Pb3C2Ge (space group P3m1) was studied in PET-OMat-S (machine-learned potential), where its formation energy per atom equals 1.15 eV/atom.

RuW (space group R-3m) was studied in PET-OMat-S (machine-learned potential), where its formation energy per atom equals 0.16 eV/atom.

TiO2-II (space group Pbcn) was studied in MACE-MPA-0 (machine-learned potential), where its formation energy per atom equals -3.17 eV/atom. Measurements on TiO2 (P42/mnm) find a formation enthalpy of -943.9 kJ/mol (298 K, CODATA review of thermochemical data).

Within revPBE+SOC, Sn2Cu2AgAu3 (space group Pm) (remark: doubtful: it includes the strain energy of another functional's geometry) is found to have a formation energy per atom of -0.03 eV/atom.

Within PET-MAD-S 1.6+D3(BJ) (machine-learned potential), a 2D slab of MoSTe (space group P-3m1) (1-layer) is found to have a formation energy per atom of -0.52 eV/atom.

Within DFT-r2SCAN, wulfenite (MoPbO4) is found to have a formation energy per atom of -1.98 eV/atom. Experimentally, it has a formation enthalpy of -1051.9 kJ/mol, or -1.817 eV/atom (wulfenite, 298.15 K).

Within DFT (LDA), ordered InAs0.75P0.25 (space group P-43m) (remark: doubtful: it includes the strain energy of another functional's geometry) is found to have a formation energy per atom of -0.17 eV/atom.

Within DFT-r2SCAN, SnO2 (space group P3121) is found to have a formation energy per atom of -1.45 eV/atom. Experiment gives SnO2 (P42/mnm) a formation enthalpy of -577.6 kJ/mol (298 K).

WZrN2 (space group P-6m2) was studied in DFT-r2SCAN (remark: doubtful: it includes the strain energy of another functional's geometry), where its formation energy per atom equals -0.89 eV/atom.

Within DFT-PBE, NaLiSc2Te4 (space group P4/mmm) is found to have a formation energy per atom of -1.03 eV/atom.

Within DFT-PBE, ordered Cs1.5K0.5LiLaCl6 (space group P-4m2) is found to have a formation energy per atom of -2.16 eV/atom.

Within SCAN, NbAs (space group I4_1md) (remark: doubtful: it includes the strain energy of another functional's geometry) is found to have a formation energy per atom of -0.76 eV/atom.

Al2InScO6 (space group Imm2) was studied in vdW-DF, where its formation energy per atom equals -2.87 eV/atom.

Pd3NiGe2Si2 (space group Pm) was studied in PET-OMat-S (machine-learned potential), where its formation energy per atom equals -0.42 eV/atom.

Within DFT-PBE, ZrGeSi2N4O2 (space group P1) is found to have a formation energy per atom of -1.40 eV/atom.

cubic CdSe (space group F-43m) was studied in PET-OMat-S (machine-learned potential), where its formation energy per atom equals -0.62 eV/atom. Experimentally, CdSe (α, P63mc) has a formation enthalpy of -139 kJ/mol, or -0.7203 eV/atom (298.15 K, from vapour pressure at 813-1013 K, Knudsen effusion).

Within PET-OMat-S+D3(BJ) (machine-learned potential), Sb4SSeTe4 (space group Pm) is found to have a formation energy per atom of -0.17 eV/atom.

rhombohedral LaOF was studied in DFT-PBE (remark: doubtful: it includes the strain energy of another functional's geometry), where its formation energy per atom equals -3.87 eV/atom. In the lab, it shows a formation enthalpy of -1211 kJ/mol (powder, 298 K, oxide melt drop solution calorimetry).

Within PBE+D3, BiSb3Te6 (space group Pm) (remark: doubtful: it includes the strain energy of another functional's geometry) is found to have a formation energy per atom of -0.16 eV/atom.

A 2D slab of PtMnS4 was studied in DFT-PBE, where its formation energy per atom equals -0.43 eV/atom.

SbTaSe4 (space group Cm) was studied in PBE+D3(BJ), where its formation energy per atom equals -0.38 eV/atom.

A 2D slab of WS3 (space group P4/ncc) (1-layer) was studied in rev-vdW-DF2, where its formation energy per atom equals -0.34 eV/atom.

AgNiIn (space group I4mm) was studied in RPBE, where its formation energy per atom equals 0.06 eV/atom.

Within r²SCAN+D3(BJ), ordered HfSe0.5S1.5 (space group P-3m1) is found to have a formation energy per atom of -1.80 eV/atom.